Computed values

SevenNet-l3i5+D3(BJ) (machine-learned potential) predicts that InAl5NAs5 (Pmm2) has an atomic volume of 21 Å³/atom.
r²SCAN predicts that MnFe2MgN (P4/mmm) (remark: doubtful: it relaxed to a cell whose proportions differ from the given one's by over 8%) has an atomic volume of 12 Å³/atom.
GFN1-xTB (tight binding) predicts that Pb5MgSe3Te3 (P3m1) has an atomic volume of 27 Å³/atom.
GGA-PBEsol predicts that Ca3MgGa16 (Pm) has an atomic volume of 20 Å³/atom.
GGA-PBEsol gives ScNi4In (F-43m) an atomic volume of 13 Å³/atom.
MACE-MPA-0 (machine-learned potential) predicts that FeZn6 (Fm-3m) has an atomic volume of 15 Å³/atom.
r²SCAN predicts that Gd2S3-type Y2O3 has an atomic volume of 13 Å³/atom. Experiment gives Y2O3 (Ia-3) a volume of 14.91 Å³/atom (diffraction).
r²SCAN predicts that Zr3Mo13 (Amm2) has an atomic volume of 17 Å³/atom.
GGA-PBEsol predicts that Hf2CS MAX phase (P63/mmc) has an atomic volume of 14 Å³/atom.
r²SCAN predicts that ScTi3Bi2P2 (P-3m1) (P3m1 configuration, 2% heteroatomic pairs) has an atomic volume of 20 Å³/atom.
MACE-MPA-0 (machine-learned potential) gives ordered Ta0.25Nb0.75N (P21/m) (pressure: 3 GPa) an atomic volume of 11 Å³/atom.
PET-OMat-S (machine-learned potential) gives Pd6CuAuIn2 (P-1) (biaxially strained by -1.6% in the (001) plane) an atomic volume of 16 Å³/atom.
GGA-PBEsol predicts that La2NiZnO6 (R-3) has an atomic volume of 11 Å³/atom.
GGA-PBEsol gives AgCuHgSnTe4 (I-4) (under uniaxial strain of -1.5% in the [100] direction) an atomic volume of 31 Å³/atom.
r²SCAN predicts that WV2C (Cmcm) has an atomic volume of 11 Å³/atom.
r²SCAN predicts that LuCu2Si (Cmcm) (biaxially strained by +1% in the (100) plane) has an atomic volume of 16 Å³/atom.
GGA-PBEsol gives Pb3SSeTe (Imm2) an atomic volume of 29 Å³/atom.
GGA-PBEsol gives HgCd6S3Se4 (R3m) an atomic volume of 21 Å³/atom.
r2SCAN+rVV10 predicts that SrAuO2 (R-3m) has an atomic volume of 20 Å³/atom.
LDA predicts that CaNiSn (P4/nmm) has an atomic volume of 21 Å³/atom.
GGA-PBEsol gives Ca4AgSnN2 (Amm2) an atomic volume of 21 Å³/atom.
HSE06 gives Ca2Ta2O7 (C2/m) an atomic volume of 16 Å³/atom. In the lab, Ca2Ta2O7 (Fd-3m) shows a volume of 12.67 Å³/atom (diffraction).
GGA-PBEsol predicts that Fe2Pd3Ni (C2/m) has an atomic volume of 13 Å³/atom.
GGA-PBEsol gives Co2Ni2Cu3 (Imm2) (pressure: 8 GPa) an atomic volume of 10 Å³/atom.